First-principles data

Compound	Theory	AFQMC atomic volume [Å³ per atom]	B<sub>AFQMC</sub> [GPa]	experiment
niningerite (MgS)	AFQMC on the volume (with the RPA's size correction and r2SCAN's curve)	17.39	83	volume = 17.61 Å³/atom (diffraction), bulk modulus = 78.9 GPa (powder, high-pressure equation of state)